DFT results

| formula | symmetry | system | functional | remark | result | experimental value |
|---|---|---|---|---|---|---|
| zinc-blende Sn₀.₅Ge₀.₅ | - | - | DFT-LDA | - | heat of formation 0.0 eV/atom | - |
| kesterite-type copper zinc tin selenide | - | ε_[001] = -2.25%, uniaxial | PET-OMAD-S (machine-learned potential) | - | cell volume per atom 23 Å3/atom | unstrained Cu2ZnSnSe4 (I-42m): volume = 22.93 Å³/atom (diffraction) |
| SiZrO4 | P-4m2 | - | MACE-MPA-0 (machine-learned potential) | - | heat of formation -2.7 eV/atom | SiZrO4 (I41/amd): formation enthalpy = -2035 kJ/mol, or -3.516 eV/atom (powder, 298 K, oxide melt solution calorimetry) |
| CsPbCl₂Br perovskite | P4/mmm, no. 123 | - | DFT (PBE) | - | Debye temperature from elastic constants 143.4 K | - |
| AlBP2 | P-3m1 | - | DFT-LDA | doubtful: it includes the strain energy of another functional's geometry | heat of formation 0.0 eV/atom | - |
| In2PAs | R3m | +3% biaxial strain in the (0001) plane, other dimensions held | DFT (PBEsol) | doubtful: the gap is so narrow that the bands may be crossed or inverted | calculated VBM–CBM gap 0.0 eV | - |
| antifluorite lithia | - | -1.6% (111) biaxial strain | MACE-MPA-0+D3(BJ) (machine-learned potential) | - | E(ε) − E(0) 2.400 meV per atom; average in-plane stress (σxx + σyy)/2 (tensile > 0) -3.127 GPa | - |
| MoSeTe | - | 2D sheet, both in-plane lattice constants changed by +1.5% | DFT (PBE) | - | average distance from each atom to its closest neighbor 2.622 Å; vertical height h between the lowest and highest atoms 3.442 Å; shortest Te–neighbor distance in the first coordination shell 2.727 Å; longest Te–neighbour distance in the first coordination sphere 2.727 Å | - |
| Sn (elemental tin) | Pm3̄m, no. 221 | - | DFT (PBEsol) | - | density ρ 7.061 g/cm3; average distance from each atom to its closest neighbor 3.034 Å; length of lattice vector a 3.034 Å; avg. NN distance at the Sn site (6 neighbors) 3.034 Å | Sn (A5, I41/amd): density = 7.3 g/cm³ (298 K) |
| tetrataenite (NiFe) | - | ε_[001] = +1.5%, uniaxial | EAM (force field) | - | lowest zone-center optical phonon frequency (negative if imaginary) 358.3 cm-1 | - |
| Zr₂Ti₂CN₃ | R3̄m, no. 166 | +0.75% (0001) biaxial strain | TPSS | - | calculated VBM–CBM gap 0.0 eV | - |
| Sr₃MnRhO₆ | C2/c, no. 15 | - | r2SCAN meta-GGA | - | total magnetic moment per atom 0.0 Bohr magnetons per atom | - |
| TiMn6Al3As3 | P-6m2 | - | PET-OMat-S (machine-learned potential) | - | lowest zone-center optical phonon frequency (negative if imaginary) 102.6 cm-1 | - |
| GaAl₂P₂As | Cm, no. 8 | - | r2SCAN meta-GGA | doubtful: it includes the strain energy of another functional's geometry | heat of formation -0.6 eV/atom | - |
| W₃SnS₆Se₂ | Pm, no. 6 | (001) in-plane biaxial strain of +3%, no out-of-plane cell relaxation | PBE+D3(BJ) | - | calculated VBM–CBM gap 0.0 eV | - |
| TiMoAlC | P3̄m1, no. 164 | at 2 GPa | PET-OMat-S (machine-learned potential) | - | cell volume per atom 13 Å3/atom | - |